- hexagonal DyGaO3 (dysprosium gallium oxide) [P6_3cm, no. 185]: r2SCAN meta-GGA total (electronic + ionic) dielectric constant 12.3
- Cs2NbSCl5 [I4mm]: r²SCAN+rVV10 total (electronic + ionic) dielectric constant 6.0
- tetragonal LiSrN (lithium strontium nitride) [P4/nmm, no. 129]: r²SCAN+rVV10 total (electronic + ionic) dielectric constant 32.4
- orthorhombic NaLiZnCl4 (sodium lithium zinc chloride) [Pna2_1, no. 33]: r²SCAN+rVV10 total (electronic + ionic) dielectric constant 4.5
- trigonal HfOF2 [P3_121, no. 152]: r2SCAN meta-GGA total (electronic + ionic) dielectric constant 8.9
- monoclinic V2Mo2O11 (vanadium molybdenum oxide) [C2, no. 5]: r²SCAN+rVV10 total (electronic + ionic) dielectric constant 41.5
- monoclinic NaBeSnF7 (sodium beryllium tin fluoride) [P2_1/c, no. 14]: r²SCAN+rVV10 total (electronic + ionic) dielectric constant 3.7
- monoclinic Na2SiO3 [Cc, no. 9]: r²SCAN+rVV10 total (electronic + ionic) dielectric constant 8.7
- HfSiO4 [I41/amd]: HSE06 hybrid DFT total (electronic + ionic) dielectric constant 11.3 [experimental value: static permittivity 9.71 (powder, LCR meter at 1 MHz)]
- trigonal Pb2Os(CN)6 [P-3, no. 147]: r²SCAN+rVV10 total (electronic + ionic) dielectric constant 11.8
- hexagonal CsLuS2 (cesium lutetium sulfide) [P6_3/mmc, no. 194]: r²SCAN+rVV10 total (electronic + ionic) dielectric constant 11.1
- tetragonal LiTlCl4 (lithium thallium chloride) [I-4, no. 82]: r²SCAN+rVV10 total (electronic + ionic) dielectric constant 6.2
- β-TeO2 [Pbca]: HSE06 hybrid DFT total (electronic + ionic) dielectric constant 12.3 [experimental value: TeO2 (paratellurite, P41212): static permittivity 23.44 (single crystal, 300 K)]
- rhombohedral K2ZrAs2O6 [R-3m, no. 166]: r2SCAN meta-GGA total (electronic + ionic) dielectric constant 15.5
- SmBiV2O8 [I-4m2]: r2SCAN meta-GGA total (electronic + ionic) dielectric constant 26.2
- λ-Ta2O5: r2SCAN meta-GGA total (electronic + ionic) dielectric constant 56.3 [experimental value: Ta2O5 (amorphous): static permittivity 25]
- LuBO3 [C2/m]: r2SCAN meta-GGA total (electronic + ionic) dielectric constant 7.4
- orthorhombic CsNbMoO6 (cesium niobium molybdenum oxide) [Ima2, no. 46]: r2SCAN meta-GGA total (electronic + ionic) dielectric constant 43.0
- rhombohedral TlIO3 [R3m, no. 160]: r²SCAN+rVV10 total (electronic + ionic) dielectric constant 22.6
- rhombohedral Tl3SbS3 [R3m, no. 160]: r²SCAN+rVV10 total (electronic + ionic) dielectric constant 21.8
- trigonal Pb4HgTe5 (lead mercury telluride) [P3m1, no. 156]: r²SCAN+rVV10 total (electronic + ionic) dielectric constant 56.1
- orthorhombic K2ZnTe2 (potassium zinc telluride) [Ibam, no. 72]: r²SCAN+rVV10 total (electronic + ionic) dielectric constant 7.9
- ZrTiO4 [Pnc2]: r2SCAN meta-GGA total (electronic + ionic) dielectric constant 37.9 [experimental value: ZrTiO4 (alpha-PbO2 type, Pbcn): static permittivity 42.4 (ceramic, at 8.3 GHz)]
- tetragonal LiBI4 [I-4, no. 82]: r²SCAN+rVV10 total (electronic + ionic) dielectric constant 4.8
- monoclinic RbIBr2 [C2/m, no. 12]: r²SCAN+rVV10 total (electronic + ionic) dielectric constant 10.3
- GeC4 [I41/a]: r2SCAN meta-GGA total (electronic + ionic) dielectric constant 8.3
- orthorhombic PbZrS3 (lead zirconium sulfide) [Pnma, no. 62]: DFT (PBEsol) total (electronic + ionic) dielectric constant 72.5
- trigonal Sc3SbO6 [P-3, no. 147]: r²SCAN+D4 total (electronic + ionic) dielectric constant 13.2
- tetragonal BaBr2Cl4 [I4/mmm, no. 139]: r2SCAN meta-GGA total (electronic + ionic) dielectric constant 14.2
- monoclinic BAsO3 [Cc, no. 9]: r2SCAN meta-GGA total (electronic + ionic) dielectric constant 5.2
- cubic K3OBr [Pm-3m, no. 221]: r²SCAN+rVV10 total (electronic + ionic) dielectric constant 10.8
- cubic FeSeS [P2_13, no. 198]: r2SCAN meta-GGA total (electronic + ionic) dielectric constant 20.5